Calculated properties

PBE0 predicts that Sb2O5 (C2/c) has a computed energy gap of 3.15 eV. When Sb2O5 (phase not stated) is measured, the band gap is 3.0 eV (anodic passive film on the metal).

PBE0 predicts that YSAG (Y3Sc2Al3O12) has a computed energy gap of 6.89 eV. As measured, it has a band gap of 6.0 eV (garnet, 298 K).

HSE06+D3 predicts that beta-BeI2 has a computed energy gap of 4.70 eV.

AM05 gives IrS2 (Pnma) a computed energy gap of 0.53 eV. In experiments on it, the optical gap is 0.9 eV (298 K).

G₀W₀@r²SCAN+U predicts that CrCl3 (C2/m) (on the r2SCAN+U+rVV10 structure) has a computed energy gap of 4.33 eV. In the lab, it shows an optical gap of 3.1 eV (monoclinic layered, optical transmission).

r²SCAN, corrected for spin-orbit coupling predicts that WCl4 (C2/m) has a computed energy gap of 0.50 eV.

HSEsol gives orthorhombic Ag2SO4 (Fddd) a computed energy gap of 2.97 eV. In experiments on Ag2SO4 (Fddd), the band gap is 3.86 eV (orthorhombic, powder, 300 K, UV-vis-NIR diffuse reflectance).

DFT-PBEsol gives witherite (BaCO3) (Pnma) a computed energy gap of 4.42 eV.